| compound | symmetry | case | experiment | theory | remark | calculated minimum direct band gap [eV] |
|---|---|---|---|---|---|---|
| hexagonal La2O3 | P-3m1 | +2.25% shear strain between [1-100] and [11-20] | La2O3 (C-form, Ia-3): optical gap 5.6 eV (film, onset of strong absorption, UV absorption edge) | PBE0@PBE | - | 6.580 |
| zinc blende ZnO | - | - | band gap 3.27 eV (zinc blende) | LDA (VWN) | - | 0.644 |
| RbScHf2O6 | Amm2 | lattice fixed to that of KScHf2O6 | - | r2SCAN | - | 4.165 |
| calcite-type InBO3 | - | - | - | HSE06@PBE | - | 5.121 |
| ScAlO3 | Cm | -3.6% [001] uniaxial strain, lateral dimensions fixed | - | PBEsol | - | 4.220 |
| GeSi3O8 | C2/m | +1% uniaxial strain along [001] | - | HSE06@PBE | - | 6.190 |
| wurtzite InP | - | - | InP (P63mc): band gap 1.42 eV (nanostructure, 300 K, photoluminescence) | LDA | - | 0.659 |
| InPS4 | I-4 | - | band gap 3.44 eV | LDA | - | 2.330 |
| HfSi2C3 | Cmc21 | - | - | LDA | doubtful: the gap is so narrow that the bands may be crossed or inverted | 0.058 |
| CsHgBr3 | P63/mmc | - | CsHgBr3 (trigonal noncentrosymmetric, P32): band gap 3.0 eV (powder, UV-vis diffuse reflectance) | PBE+D3(BJ) | - | 1.676 |
| WSSe | R3m | - | WSSe (alloy, P63/mmc): optical gap 1.77 eV (1 layer, micro-photoluminescence peak) | HSE06@PBE | - | 2.396 |
| 1T-SnSe2 | P-3m1 | - | smallest direct gap 1.62 eV (CdI2 type, single crystal, 300 K, forbidden direct transitions, optical absorption edge) | HSE06@PBE | - | 1.461 |
| Sn2SiGeO8 | Pmmm | -0.5% biaxial strain in the (001) plane | - | HSE06@PBE | - | 2.990 |
| ordered W0.75Mo0.25SeTe | Pmm2 | -3% [001] uniaxial strain, lateral dimensions fixed | - | HSE06 | - | 1.323 |
| ordered CdSe0.75Te0.25 | Pmm2 | lattice fixed to that of Hg4Se3Te | - | PBEsol | - | 0.274 |
| BAsO4 | P21 | at 15 GPa | - | GLLB-SC | - | 7.062 |
| Sc3Ga2Al3N8 | P3m1 | - | - | RPBE | - | 2.672 |
| Na2HgO2 | I4/mmm | - | - | LDA | - | 1.754 |
| ordered Hf0.25Ti0.75O2 | Cm | +3.6% biaxial strain in (001), no Poisson relaxation | - | r2SCAN | - | 2.933 |
| Cs2PdI2F4 | C2/m | - | - | HSE06@PBE | doubtful: the cell may not be fully relaxed | 1.311 |
| Sn3GeO8 | Immm | +1.5% uniaxial strain along [010] | - | HSE06@PBE | - | 2.289 |
| cubic MgO2 | - | +1% biaxial strain in (110), no Poisson relaxation | MgO2 (Pa-3): optical gap 4.41 eV (nanostructure, UV-Vis absorption) | LDA | - | 4.043 |
| MgZnO2 | P3m1 | at 3 GPa | MgZnO2 (alloy, P63mc): band gap 4.5 eV (film) | r2SCAN | - | 2.386 |
| InSbTe3 | - | sheet | - | r2SCAN | - | 1.179 |
| SnSiO3 | R-3 | - | - | TPSS | - | 3.239 |
| InGaP2 | Pmn21 | +2% uniaxial strain along [100] | unstrained Ga0.5In0.5P (alloy, F-43m): band gap 1.9 eV (298 K, direct, disordered, lattice-matched to GaAs, spectroscopic ellipsometry) | PBEsol | - | 0.963 |
| In2YAl3N6 | Cm | -0.5% biaxial strain in the (001) plane | - | PBEsol | - | 1.585 |
| W2MoS4Se2 | - | atomically thin sheet, +2% in-plane biaxial strain | - | GFN1-xTB (tight binding) | - | 1.569 |
| LaScAl2O6 | P-3m1 | on the lattice of LaYAl2O6 | - | HSE06 | - | 5.136 |
| beta-GaS | P63/mmc | -1.5% uniaxial strain along [1-100] | unstrained GaS (P63/mmc): smallest direct gap 2.92 eV (modulated reflectance at room temperature) | LDA (VWN) | - | 1.547 |
| theta-Al2O3 | - | - | Al2O3 (sapphire, R-3c): band gap 9.0 eV (300 K) | HSE06@PBE | - | 6.793 |
| K2TaNbO6 | Fm-3m | - | - | PBE0 | - | 3.843 |